Calculated properties

The (010) surface of Cd2SiO4 (Pbam) (9.7 Å film) was studied in r2SCAN, where its VBM depth below vacuum equals 5.4 eV.
A two-dimensional crystal of β-gallium selenide (3-layer stack) was studied in PBE0@PBE, where its VBM depth below vacuum equals 6.0 eV. As measured, GaSe (P-6m2) has an ionisation energy of 5.4 eV (ultraviolet photoemission in ultrahigh vacuum).
Within PBEsol, monoclinic Ga2Al2P3Cl3(100) surface (C2, no. 5) (thickness t = 10.2 Å) is found to have a VBM depth below vacuum of 5.5 eV.
A two-dimensional crystal of Janus SnSSe (2-layer stack) was studied in PBE+D3(BJ) (remark: doubtful), where its VBM depth below vacuum equals 6.3 eV.
A two-dimensional crystal of orthorhombic lead selenide (PbSe) (Cmcm, no. 63) (1-layer-thick film) was studied in LDA, where its VBM depth below vacuum equals 4.8 eV.
Within r2SCAN, the (001) surface of TiGe2O6 (C2) (5.8 Å film) is found to have a VBM depth below vacuum of 7.6 eV.
tetragonal BVS4(100) surface (I-4, no. 82) (thickness t = 5.0 Å) was studied in PBE, where its VBM depth below vacuum equals 5.9 eV.
A sheet of Bi2Te3 (R-3m) (1 layer) was studied in r2SCAN+D3(BJ), where its VBM depth below vacuum equals 5.6 eV. Measurements on Bi2Te3 (R-3m) find an ionisation energy of 5.3 eV (photoemission threshold).
cubic rubidium selenide(111) surface (thickness t = 4.6 Å) was studied in PBE+D3(BJ), where its VBM depth below vacuum equals 2.9 eV.
Within r2SCAN+rVV10, a sheet of BiTeI (P3m1) (1 layer) (remark: doubtful) is found to have a VBM depth below vacuum of 5.8 eV.
trigonal HgZnSeTe(11-20) surface (P3m1, no. 156) (thickness t = 6.5 Å) was studied in LAK, where its VBM depth below vacuum equals 5.7 eV.
trigonal ScInGaN3(11-20) surface (P3m1, no. 156) (thickness t = 9.5 Å) was studied in LDA, where its VBM depth below vacuum equals 4.8 eV.